Calculated properties

| Crystal | Space group | Case | Theory | Remark | Result | measured |
|---|---|---|---|---|---|---|
| HfTi₂WN₄ | No. 25 | - | MS-B86bl | - | calculated VBM–CBM gap 0.00 eV | - |
| paramontroseite VO₂ | - | +2% biaxial strain in the (001) plane | optPBE-vdW | - | DOS within ~0.4 eV of E_F 0.584 states/eV per atom; spin polarization around the Fermi energy 93.64 %; maximum local spin moment 1.050 μB; elastic strain energy 4.829 meV per atom; mean in-plane normal stress in the tension-positive convention 3.750 GPa | - |
| PbTiO₃ | No. 161 | - | vdW-DF-C09 | - | average volume per atom 12.3 Å3/atom | PbTiO3 (P4mm): volume 12.63 Å³/atom (diffraction) |
| GaSbOS₂ | No. 129 | - | r2SCAN+D3(BJ) | - | mass per unit volume 4.910 g/cm³; average nearest-neighbour interatomic distance 2.296 Å; lattice parameter a 3.672 Å; c-axis lattice parameter 13.62 Å; average Ga-site bond length (4 nearest neighbors) 2.033 Å | - |
| Nb₂Pt | No. 140 | - | GGA-PBEsol | without LO-TO splitting | top zone-centre optical mode 268 cm⁻¹ | - |
| ScRhZn₂Cd₂ | No. 44 | - | mBEEF | doubtful: the cell and its end members may not have kept one structure | ΔE_mix vs. F4̄3m ScRhZn₄ and F4̄3m ScRhCd₄ 45.39 meV per atom | - |
| Rb₂PtF₄Cl₂ | No. 139 | - | PET-MAD-S 1.6 (machine-learned potential) | - | bulk modulus B_0 19 GPa | - |
| CaO | P63/mmc | +1.5% biaxial strain in the (0001) plane | PET-MAD-S 1.6 (machine-learned potential) | - | average volume per atom 14.1 Å3/atom | unstrained CaO (Fm-3m): volume 13.95 Å³/atom (298 K, diffraction) |
| ordered W₀.₂₅Mo₀.₇₅ | No. 71 | - | AM05 | - | DOS within ~0.4 eV of E_F 0.611 states/eV per atom | - |
| Hf₂Mn₃Ir | No. 166 | - | HSE | not the ground state | DOS within ~0.2 eV of E_F 0.383 states/eV per atom; spin polarization around the Fermi energy -3.53 %; shear modulus (VRH average) 89.81 GPa; Young's modulus (Voigt–Reuss–Hill average) 220.1 GPa; c11 244.0 GPa; c12 74.78 GPa | - |
| ordered ReS₁.₅Te₀.₅ | No. 6 | - | r2SCAN+D3(BJ) | - | DOS within ~0.2 eV of E_F 0.295 states/eV per atom | - |
| C54 TiSi2 | Fddd | -3.6% biaxial strain in the (001) plane | DFT-LDA | without LO-TO splitting | top zone-centre optical mode 454 cm⁻¹ | - |
| BaMnFeP₂ | No. 119 | - | HSE | doubtful | spin polarization around the Fermi energy 53.10 % | - |
| TlSbTeO₆ | No. 149 | -2% biaxial strain in the (0001) plane | GGA-PBEsol | without LO-TO splitting | top zone-centre optical mode 668 cm⁻¹ | - |
| NbV₂Mn₃Al₆ | No. 44 | - | MACE-MPA-0 (machine-learned potential) | - | shear modulus (VRH average) 40.12 GPa; Young's modulus (Voigt–Reuss–Hill average) 110.1 GPa; highest Γ-point phonon frequency of the simulation cell 424.2 cm⁻¹; ΔE_mix vs. F4̄3m VMnAl₂ and F4̄3m NbMnAl₂ 2.236 meV per atom; isotropic Poisson ratio (VRH) 0.372; longitudinal wave speed c_L in a polycrystal 6.021 km s⁻¹ | - |
| SrPdO₃ | No. 63 | - | r²SCAN | - | reciprocal of the direction-averaged inverse hole effective mass 2.139 m0; highest Γ-point phonon frequency of the simulation cell 592.3 cm⁻¹ | - |
| MgRhAgGa | No. 216 | - | r²SCAN | - | formation enthalpy -0.36 eV per atom | - |
| Mg3BN3 | P4/mmm | started as P4/mmm | r²SCAN | doubtful: the k-mesh, or the interpolation on it, may be too coarse | c-axis κ_lat at 300 K 12.86 W m-1 K-1 | - |
| AlSCl | No. 156 | +1.5% uniaxial strain along [1-100] | TASK | - | calculated VBM–CBM gap 5.18 eV | - |
| ZnFeSe₂ | No. 115 | - | rVV10 | not the ground state | bulk modulus B_0 26 GPa | - |
| InGa4P4Sb | R3m | - | DFT-LDA | - | calculated VBM–CBM gap 0.00 eV | - |
| BaPb₂SnTe₄ | No. 123 | - | GGA-PBEsol | - | c13 5.97 GPa; c33 101.2 GPa; c44 8.25 GPa; isotropic Poisson ratio (VRH) 0.283 | - |
| Cs₂Au₂Zn₂TeSe₃ | No. 8 | - | GGA-PBEsol | - | bulk modulus B_0 21 GPa | - |
| CdGeO3 | R-3c | - | BEEF-vdW | - | formation enthalpy -1.35 eV per atom | - |